Within r2SCAN meta-GGA, wurtzite-stannite Cu₂CdGeS₄ [Pmn2₁] is found to have a −ΔE_rxn for O₂ uptake of 4.68 eV per molecule and a gravimetric O₂ uptake in the first step of 1.5 %.
Lu3Pt6Al5 [Immm] was studied in a learned potential, which relaxed it where DFT didn't, where its MLIP-relaxed volume equals 17.13 A^3/atom, its formation energy from geometry optimization with a machine learning interatomic potential alone equals -1.080 eV atom⁻¹ and its MLIP E_hull (MLIP-relaxed structure) equals 100 meV atom⁻¹.
SiBrF₃ [R3m] was studied in rev-vdW-DF2, where its mean atomic volume equals 23 A^3/atom.
ScNi2B2 [I4/mmm] was studied in r2SCAN+rVV10, where its formation energy per atom equals -0.6 eV atom⁻¹.
Within r2SCAN meta-GGA, Pt₃B [P6₃/mcm] is found to have a magnetization M of 0.0 Bohr magnetons per atom.
Within HSE06 hybrid DFT, Cs₂AuAs [Cmcm] is found to have a calculated lowest direct bandgap of 1.57 eV.
Within GGA-PBE, CaB₂O₄ [I4̄] is found to have a magnetization M of 0.0 Bohr magnetons per atom.
Within r2SCAN meta-GGA, hollandite-type AgMn₄O₈ is found to have a mean atomic volume of 10 A^3/atom.
CoRh₃S₈ [R3̄] was studied in r2SCAN meta-GGA, where its D_calc equals 5.60 g/cm³, its atomization energy per atom equals 4.22 eV atom⁻¹ and its density of states at the Fermi level equals 0.469 per eV per atom.
Within r2SCAN+U, KV₃O₅ [P1] is found to have a highest magnetic moment on any atom of 1.46 Bohr magnetons, a spontaneous magnetization of 0.00 T and a ferromagnetic stabilization energy relative to the lowest competing magnetic order of -44.9 meV per magnetic atom.
Within r2SCAN meta-GGA, La2Pt2InH2 [P4/mbm] is found to have a D_calc of 9.91 g/cm³, an atomization energy per atom of 4.64 eV atom⁻¹ and a density of states at the Fermi level of 0.481 per eV per atom.
EuTh₂MgP₄ [R3̄m] was studied in r2SCAN meta-GGA, where its formation energy per atom equals -1.4 eV atom⁻¹.
Nb₂IrB₂ [Cmmm] (NSP calculation) was studied in GGA-PBE, where its D_calc equals 10.99 g/cm³, its atomization energy per atom equals 7.46 eV atom⁻¹ and its density of states at the Fermi level equals 0.47 per eV per atom.
Within GGA-PBE, CsK₄FeO₄ [I4̄] is found to have a calculated band-gap energy of 0.0 eV.
Within r2SCAN+rVV10, Y₂PtTe₂ [R3̄m] is found to have a magnetization M of 0.0 Bohr magnetons per atom.
Within r2SCAN meta-GGA, VZn₆ [C2/m] is found to have a highest magnetic moment on any atom of 2.11 Bohr magnetons, a spontaneous magnetization of 0.00 T and a magnitude of the spin polarization at the Fermi level of 0.0 %.
KNiCoF₆ [Cccm] was studied in r2SCAN+U, where its D_calc equals 3.73 g/cm³ and its ΔE vs. competing phases equals 43 meV atom⁻¹.
ThCoC₂ [Amm2] was studied in r2SCAN meta-GGA, where its calculated band-gap energy equals 0.0 eV. In the lab, ThCoC2 (Amm2) shows a band gap of 0 eV (a metal, no gap).
Within r2SCAN+rVV10, CsTlI4 [I4/mcm] is found to have a mean atomic volume of 50 A^3/atom.
Within derived from r2SCAN and from AFQMC on cohesion (with the RPA's size correction), CdSb₂O₆ [P3̄1m] is found to have an AFQMC cohesive energy density of 0.319 eV/Å³.
Within r2SCAN meta-GGA, FeIBr₂ [C2/c] is found to have a formation energy per atom of -0.5 eV atom⁻¹.
AcTe₂S [Cmcm] was studied in r2SCAN+rVV10, where its magnetization M equals 0.0 Bohr magnetons per atom.
Within r2SCAN meta-GGA, NaYMgF6 [P3] is found to have a mean atomic volume of 11 A^3/atom.
HfTa₃C₄ [Pm3̄m] was studied in r2SCAN meta-GGA, where its magnetization M equals 0.0 Bohr magnetons per atom.
Within GGA-PBE, BaZn₂Sb₂ [Pnma] is found to have a mean atomic volume of 28 A^3/atom.
Na₂HgO₂ [I4/mmm] was studied in r2SCAN meta-GGA, where its D_calc equals 6.06 g/cm³ and its atomization energy per atom equals 2.87 eV atom⁻¹.
Within r2SCAN0, HeCs₂SiF₆ [Fm3̄m] is found to have a formation energy per atom of -3.2 eV atom⁻¹.
FeScF8 [Fm-3m] was studied in r2SCAN+U, where its highest magnetic moment on any atom equals 4.13 Bohr magnetons, its spontaneous magnetization equals 0.66 T and its ferromagnetic stabilization energy relative to the lowest competing magnetic order equals 3 meV per magnetic atom.
Ni₃Mn₄ThO₁₂ [Im3̄] was studied in r2SCAN+U, where its highest magnetic moment on any atom equals 3.12 Bohr magnetons, its spontaneous magnetization equals 0.46 T, its magnitude of the spin polarization at the Fermi level equals 100 % and its ferromagnetic stabilization energy relative to the lowest competing magnetic order equals -21 meV per magnetic atom.
PaOF3 [R-3c] was studied in r2SCAN meta-GGA, where its magnetization M equals 0.0 Bohr magnetons per atom.
Within r2SCAN meta-GGA, RbSnF₃ [P31c] is found to have a magnetization M of 0.0 Bohr magnetons per atom.
AlF₃ [P6₃22] was studied in r2SCAN meta-GGA, where its magnetization M equals 0.0 Bohr magnetons per atom.